Simulation summary

We ran SevenNet-l3i5 (machine-learned potential) on intermetallic CrAl₁₂ [Im-3] and found that its average volume per atom is 16.2 Å³/atom. Measurements on unstrained ZrPtGe (Pnma) find a volume of 16.91 Å³/atom (295 K, diffraction). When zirconium platinum germanide (ZrPtGe) [Pnma] (+1% (001) biaxial strain) is calculated with r2SCAN, the average volume per atom is 17.3 Å³/atom. When niobium silicide (Nb₃Si₂) [P4/mbm] (-0.8% (100) biaxial strain) is calculated with MACE-MPA-0 (machine-learned potential), the average volume per atom is 15.5 Å³/atom. When ordered Ga₀.₂₅Sc₀.₇₅N [Imm2] is calculated with HSE06, the average volume per atom is 12.8 Å³/atom. When lead tin telluride (PbSn₂Te₃) [Immm] is calculated with PBEsol, the average volume per atom is 31.9 Å³/atom. When intermetallic TiNb₂WCo₂ [I4mm] (+3% (001) biaxial strain) is calculated with HISS, the average volume per atom is 15.3 Å³/atom. We ran HSE06 on vanadium manganese cobalt silicide (V₂Mn₃CoSi₂) [R3m] and found that its average volume per atom is 10.8 Å³/atom. When iridium indium oxide (IrIn₆O₁₂) [R-3] (uniaxial strain ε = -0.5% along [0001]) is calculated with N12, the average volume per atom is 12.1 Å³/atom. We ran LDA on cubic titanium trialuminide (uniaxial strain ε = -2% along [110]) and found that its average volume per atom is 14.8 Å³/atom. When tungsten molybdenum vanadium carbide (WMo₃VC₅) [Amm2] (uniaxial strain ε = +1% along [001]) is calculated with CHGNet 0.3.0 (machine-learned potential), the average volume per atom is 10.3 Å³/atom. We ran CHGNet 0.3.0+D3(BJ) (machine-learned potential) on krypton [Fm-3m] (at p = 6 GPa) and found that its average volume per atom is 25.9 Å³/atom. We ran PBEsol on potassium sodium strontium chloride (KNaSr₂Cl₆) [R3] (-1.6% (10-10) biaxial strain) and found that its average volume per atom is 30.0 Å³/atom. We ran PET-MAD-S 1.6 (machine-learned potential) on CsTlIn2ICl3 [Cm] and found that its average volume per atom is 37.7 Å³/atom. Experimentally, C10H4N4S4 (P21/c) at ambient pressure has a volume of 13.06 Å³/atom (291 K, diffraction). We ran r2SCAN+D3(BJ) on C₁₀H₄N₄S₄ [P2₁/c] (at p = 6 GPa) and found that its average volume per atom is 10.4 Å³/atom. When NbCo2 (Fd-3m) is measured, the volume is 12.95 Å³/atom (diffraction). When intermetallic NbCo₂ [P6₃/mmc] is calculated with PET-OMat-S (machine-learned potential), the average volume per atom is 12.7 Å³/atom. We ran PET-OMAD-S (machine-learned potential) on tantalum niobium vanadium carbide (TaNb₆VC₄) [P3m1] and found that its average volume per atom is 13.4 Å³/atom. When C7H16F3NO3S (P-1) is measured, the volume is 10.01 Å³/atom (173 K, diffraction). We ran HSE06+D3 on C₇H₁₆F₃NO₃S [P-1] and found that its average volume per atom is 9.4 Å³/atom. When barium silver lead silicide (BaAg₂PbSi) [I4mm] is calculated with r2SCAN-L, the average volume per atom is 25.5 Å³/atom. We ran LDA on niobium chromium iron boride (Nb₄CrFeB₄) [P4/m] and found that its average volume per atom is 10.9 Å³/atom. When 3R-niobium disulphide [R3m] (at p = 1 GPa) is calculated with r2SCAN+D3(BJ), the average volume per atom is 18.9 Å³/atom. We ran PET-OMat-S (machine-learned potential) on calcium magnesium sulfide (CaMg₂S₃) [C2/m] and found that its average volume per atom is 19.6 Å³/atom. We ran PET-MAD-S 1.6 (machine-learned potential) on lead cadmium tin telluride (Pb₃CdSnTe₅) [R3m] (R3m-ordered, unlike-pair fraction 21%) and found that its average volume per atom is 33.1 Å³/atom. When intermetallic Zr₄PdNi [I422] is calculated with PBEsol, the average volume per atom is 18.6 Å³/atom. We ran r2SCAN on ScNiNS [P4/mmm] and found that its average volume per atom is 12.9 Å³/atom.